DFT results

Task: estimate the DFT-PBEsol result for InAlNSb in P3m1, #156.
Answer: density of states within about 0.2 eV of the Fermi energy 0.235 states/eV per atom, isotropic shear modulus μ (Hill approximation) 22.31 GPa, Young's modulus E in the Hill approximation 60.45 GPa, elastic constant C11 94.09 GPa, elastic constant C12 56.32 GPa and elastic constant C13 46.99 GPa

Q: What does DFT-r2SCAN give for the sodium lithium rhodium oxide Na2LiRh3O6 in C2/m, #12 (remark: doubtful)?
A: The reciprocal of the direction-averaged inverse hole effective mass is 3.745 mₑ.

Q: What does DFT-r2SCAN give for BaNCSCl(010) in P2_1/m, #11 (9.3 Å film)?
A: The ionization potential is 5.93 eV.

Q: What does DFT-r2SCAN give for weberite-type La3TaO7?
A: The a-axis length is 11.19 angstrom, the cell parameter along the b axis is 7.577 angstrom, the lattice parameter c is 7.776 angstrom, the volumetric mass density is 7.149 g/cm³, the mean NN distance is 2.161 angstrom and the La–neighbour distance averaged over the 4 closest atoms is 2.422 angstrom.

Q: What does DFT-PBEsol give for L10-ordered MnGa(110) (15.3 Å film)?
A: The magnetic moment is 1.37 μB per atom.

Q: What does LAK give for the lanthanum titanium bismuth oxide LaTi2BiO6 in R32, #155?
A: The density of states within about 0.4 eV of the Fermi energy is 0.461 states/eV per atom.

Task: estimate the DFT (LDA) result for a free-standing 2D crystal of α-SnO in P4/nmm, #129 (1 layer).
Answer: theoretical band-gap energy 2.99 eV
In experiments on SnO (P4/nmm), the optical gap is 4.2 eV (nanostructure, 1 layer, electron energy-loss onset).

Task: estimate the DFT-PBE result for a neutral bismuth-on-tin antisite (Bi_Sn) in a sheet of SnBiSbTe4 (28-atom cell).
Answer: work function φ 4.17 eV

Task: estimate the PW91 result for intermetallic IrPt in P4/mmm, #123.
Answer: density of states within about 0.4 eV of the Fermi energy 1.374 states/eV per atom, Drude plasma energy ħω_p averaged over directions 8.312 eV, Drude ħω_p (ab-plane component) 8.123 eV, Drude plasma frequency for light polarized along c 8.676 eV, direction-averaged ρλ 4.066 10⁻¹⁶ Ω m² and ρλ figure of merit for basal-plane transport 4.306 10⁻¹⁶ Ω m²

Task: estimate the HSE06@PBE result for the (010) surface of GaAl2PAs2 in Imm2 (6.0 Å film).
Answer: theoretical band-gap energy 1.12 eV

Q: What does PET-OMat-S (machine-learned potential) give for Cd12S9Te2Se in P31m?
A: The mean atomic volume is 28.0 Å^3/atom.

Task: estimate the DFT-PBE result for intermetallic FeNi2Zn(110) in Pmmm, #47 (8.1 Å film).
Answer: density of states within about 0.2 eV of the Fermi energy 0.698 states/eV per atom, spin polarisation of the electronic states near the Fermi level -49.43 % and largest local magnetic moment (spin contribution) 2.873 Bohr magnetons

Q: What does DFT-PBE give for bcc Cr(110) (4.0 Å film) (remark: doubtful)?
A: The E_surf is 3.23 J m-2.
In the lab, Cr (bcc, Im-3m) shows a mean surface energy of 2.2 J/m².

Task: estimate the DFT-PBE result for an iron substitutional on cobalt (Fe_Co) in titanium cobalt nickel silicide TiCoNiSi6 in P3m1, #156 (1 in 4).
Answer: a-axis length 3.689 angstrom, lattice parameter c 10.89 angstrom, average bond length at the dopant site (8 nearest neighbors) 2.303 angstrom and ΔV/V (per-atom volumes) 0.119 %

Task: estimate the DFT-PBE result for ordered NaBiS1.5Te0.5(010) in Cm, #8 (4.2 Å film).
Answer: EA 2.83 eV

Task: estimate the DFT-PBEsol result for ordered Mg0.75Zn0.25F2 in Immm, #71 (remark: doubtful).
Answer: reciprocal of the direction-averaged inverse hole effective mass 2.101 mₑ